First-principles data

Calculations on K3U4O12 [P4mm] with the learned potential PET-OMATPES, at its own relaxed structure and not DFT's yield a MLIP-relaxed volume of 16.31 A^3/atom, an E_f (MLIP energies, MLIP-relaxed geometries) of -3.248 eV atom⁻¹ and a MLIP energy above competing phases (MLIP-relaxed structures) of 13 meV atom⁻¹.
Calculations on BaAlSiSb [P4/nmm] with the learned potential PET-MAD, at its own relaxed structure and not DFT's yield a MLIP-relaxed volume of 27.77 A^3/atom, an E_f (MLIP energies, MLIP-relaxed geometries) of -0.558 eV atom⁻¹ and a MLIP energy above competing phases (MLIP-relaxed structures) of 120 meV atom⁻¹.
With the learned potential PET-MAD, at its own relaxed structure and not DFT's, we obtain for AgTiO3 [R-3c] a MLIP-relaxed volume of 11.09 A^3/atom, an E_f (MLIP energies, MLIP-relaxed geometries) of -1.888 eV atom⁻¹ and a MLIP energy above competing phases (MLIP-relaxed structures) of 177 meV atom⁻¹.
With the learned potential PET-OMATPES, at its own relaxed structure and not DFT's, we obtain for BeNi2Zr [Cmcm] a MLIP-relaxed volume of 12.41 A^3/atom, an E_f (MLIP energies, MLIP-relaxed geometries) of -0.469 eV atom⁻¹ and a MLIP energy above competing phases (MLIP-relaxed structures) of -7 meV atom⁻¹.
With the learned potential PET-MAD, at its own relaxed structure and not DFT's, we obtain for Pd2NaO4 [Pm] a MLIP-relaxed volume of 13.48 A^3/atom, an E_f (MLIP energies, MLIP-relaxed geometries) of -0.784 eV atom⁻¹ and a MLIP energy above competing phases (MLIP-relaxed structures) of 78 meV atom⁻¹.
Calculations on CaO6H11Cl [C2] with the learned potential PET-MAD, at its own relaxed structure and not DFT's yield a MLIP-relaxed volume of 8.11 A^3/atom, an E_f (MLIP energies, MLIP-relaxed geometries) of -1.290 eV atom⁻¹ and a MLIP energy above competing phases (MLIP-relaxed structures) of 32 meV atom⁻¹.
Calculations on Al2NiZr [Cmcm] with the learned potential PET-OMATPES, at its own relaxed structure and not DFT's yield a MLIP-relaxed volume of 15.63 A^3/atom, an E_f (MLIP energies, MLIP-relaxed geometries) of -0.667 eV atom⁻¹ and a MLIP energy above competing phases (MLIP-relaxed structures) of 14 meV atom⁻¹.
With the learned potential PET-OMATPES, at its own relaxed structure and not DFT's, we obtain for PtFeNa2O5H [C2/m] a MLIP-relaxed volume of 10.69 A^3/atom, an E_f (MLIP energies, MLIP-relaxed geometries) of -1.336 eV atom⁻¹ and a MLIP energy above competing phases (MLIP-relaxed structures) of 10 meV atom⁻¹.
Calculations on NaSb4F13 [P1] with the learned potential PET-MAD, at its own relaxed structure and not DFT's yield a MLIP-relaxed volume of 15.64 A^3/atom, an E_f (MLIP energies, MLIP-relaxed geometries) of -2.481 eV atom⁻¹ and a MLIP energy above competing phases (MLIP-relaxed structures) of 76 meV atom⁻¹.
With the learned potential PET-OMATPES, at its own relaxed structure and not DFT's, we obtain for GdO3H3 [Pmc21] a MLIP-relaxed volume of 11.42 A^3/atom, an E_f (MLIP energies, MLIP-relaxed geometries) of -1.940 eV atom⁻¹ and a MLIP energy above competing phases (MLIP-relaxed structures) of 117 meV atom⁻¹. When GdO3H3 (P63/m) is measured, the volume is 9.00 Å³/atom (diffraction).
Calculations on Zr3Te4S [R-3m] with the learned potential PET-MAD, at its own relaxed structure and not DFT's yield a MLIP-relaxed volume of 28.29 A^3/atom, an E_f (MLIP energies, MLIP-relaxed geometries) of -1.260 eV atom⁻¹ and a MLIP energy above competing phases (MLIP-relaxed structures) of 25 meV atom⁻¹.
Calculations on Sc7As3 [P63mc] with the learned potential PET-MAD, at its own relaxed structure and not DFT's yield a MLIP-relaxed volume of 21.02 A^3/atom, an E_f (MLIP energies, MLIP-relaxed geometries) of -1.001 eV atom⁻¹ and a MLIP energy above competing phases (MLIP-relaxed structures) of 3 meV atom⁻¹.
With the learned potential PET-OMATPES, at its own relaxed structure and not DFT's, we obtain for LiCr2F6 [Pmmm] a MLIP-relaxed volume of 13.03 A^3/atom, an E_f (MLIP energies, MLIP-relaxed geometries) of -2.976 eV atom⁻¹ and a MLIP energy above competing phases (MLIP-relaxed structures) of 86 meV atom⁻¹.
With the learned potential PET-OMATPES, at its own relaxed structure and not DFT's, we obtain for CoCuCs3O5 [P1] a MLIP-relaxed volume of 22.30 A^3/atom, an E_f (MLIP energies, MLIP-relaxed geometries) of -1.267 eV atom⁻¹ and a MLIP energy above competing phases (MLIP-relaxed structures) of 32 meV atom⁻¹.
Calculations on Co2Li2P3O11 [P1] with the learned potential PET-OMATPES, at its own relaxed structure and not DFT's yield a MLIP-relaxed volume of 11.73 A^3/atom, an E_f (MLIP energies, MLIP-relaxed geometries) of -2.143 eV atom⁻¹ and a MLIP energy above competing phases (MLIP-relaxed structures) of 26 meV atom⁻¹.
Calculations on lithium metavanadate (LiVO3) [R-3] with the learned potential PET-OMATPES, at its own relaxed structure and not DFT's yield a MLIP-relaxed volume of 14.38 A^3/atom, an E_f (MLIP energies, MLIP-relaxed geometries) of -2.445 eV atom⁻¹ and a MLIP energy above competing phases (MLIP-relaxed structures) of 38 meV atom⁻¹.